Calculated properties

Formula  Symmetry  System  lab value  Theory  Remark  Result
layered NbLiO₂  -  +0.5% equibiaxial strain in (0001)  -  WC  -  minimum optical phonon frequency ω_min at the Γ point (imaginary modes negative) 70.56 cm-1
β-MnO2  P42/mnm  -  ordered moment 2.34 μB (for Mn)  DFT-PBEsol  not the ground state  maximum site-projected spin moment 2.633 μ_B; E − E(Fd3̄m) -52.83 meV per atom